First-principles data

LuScLa2O6 (#6), uniaxial strain ∥ [001]: +1% / GGA-PBE / volume per atom 14.8 A^3/atom
antiperovskite PdMn3N (#221), spins antiparallel between neighbouring (111) planes / GGA-PBE / average nearest-neighbour interatomic distance 2.110 angstrom
NbWS4 (#164) / vdW-DF-cx (remark: doubtful) / density of states within about 0.4 eV of the Fermi energy 0.352 states/eV per atom
Pt3AgB (#191) / PET-OMat-S (machine-learned potential) / volume per atom 14.9 A^3/atom
cubic BaZrO3 (Pm-3m), +1.6% uniaxial strain along [111] / GGA-PBEsol / calculated smallest valence-to-conduction band gap at the same k-point 3.273 eV; vs expt.: unstrained BaZrO3 (cubic perovskite, Pm-3m): smallest direct gap = 4.86 eV (UV-visible transmittance)
BeSe (#136) / r²SCAN / density 4.045 g/cc / average nearest-neighbour interatomic distance 2.215 angstrom / unit cell dimension a 6.275 angstrom / c-axis lattice parameter 3.669 angstrom / average nearest-neighbor distance at the 4-coordinate Se site 2.239 angstrom; vs expt.: BeSe (sphalerite, F-43m): density = 4.315 g/cm³
Hf2SrBaO6 (#123), -2% isotropic strain within the (001) plane / PET-OMat-S+D3(BJ) (machine-learned potential) / volume per atom 13.8 A^3/atom
WTiO5 (#31) / PET-OMAD-S (machine-learned potential) / Debye temperature derived from elastic moduli 426.6 K
AgAuTe4 (#13), -1.5% isotropic strain within the (100) plane / PET-MAD-S 1.6 (machine-learned potential) / strain-induced change in total energy 2.617 meV/atom / direction-averaged in-plane stress σip (positive for tension) -0.967 GPa
Ta5Ge3 (I4/mcm), +0.5% biaxial strain in the (001) plane / r²SCAN / unit cell dimension a 6.664 angstrom / c-axis lattice parameter 11.98 angstrom / density 14.02 g/cc / average nearest-neighbour interatomic distance 2.638 angstrom / minimum distance from Ta to its nearest neighbors 2.589 angstrom / maximum first-shell Ta–neighbour separation r_max 3.147 angstrom; vs expt.: unstrained Ta5Ge3 (α, tetragonal, I4/mcm): a = 6.6, c = 12.01 Å
CuInAl4S8 (R3m), -1.5% biaxial strain in the (11-20) plane / GGA-PBE / strain component in the direction normal to (11-20) 1.127 %
Pb2SnSi3Ge6 (#157), -2.4% isotropic strain within the (0001) plane / WC / direction-averaged in-plane stress σip (positive for tension) -3.480 GPa